According to CAM-B3LYP, MgMnTe2 (P-4m2) (remark: not the ground state) has a largest spin moment on one atom of 4.480 μB.

At the PBEsol level, α-NiMoO4 shows a largest spin moment on one atom of 1.498 μB. Measurements on NiMoO4 (C2/m) find an ordered moment of 1.62 μB (for Ni, 1.5 K, neutron powder diffraction).

According to r2SCAN, a (111)-oriented film of Cs2MnBr6 (about 12 Å thick (on the ordered crystal's own axes), with K for the outermost Cs) has a largest spin moment on one atom of 3.259 μB.

According to HSE06, CoNi6Ge (P-6m2) (middle pair) has a largest spin moment on one atom of 2.212 μB.

At the r²SCAN+rVV10 level, CsCrSe2(11-20) (R-3m) (3.9 Å film) shows a largest spin moment on one atom of 3.109 μB.

According to HSE06, Sc2V2O7(010) (C2/m) (8.9 Å film) has a largest spin moment on one atom of 0.800 μB.

According to PBEsol, the (11-20) surface of NiAgF2 (R-3m) (8.7 Å film) has a largest spin moment on one atom of 1.647 μB.

According to r²SCAN+D3(BJ)-ATM, SrV4O10 (P-1) has a largest spin moment on one atom of 0.611 μB.

At the HISS level, FeF2(110) (C2/m) (9.2 Å film) (remark: not the ground state) shows a largest spin moment on one atom of 3.613 μB.

According to PBEsol, a molybdenum dopant on an aluminum site (Mo_Al) in MgAl2O4 spinel (Fd-3m) (1 in 16) (remark: doubtful: two programs disagree under PBEsol) has a largest spin moment on one atom of 1.827 μB.

According to TASK, TlCrVI6(11-20) (P312) (10.6 Å film) has a largest spin moment on one atom of 3.805 μB.

At the HSE06 level, rhombohedral NdOF(0001) (6.5 Å film) shows a largest spin moment on one atom of 2.830 μB.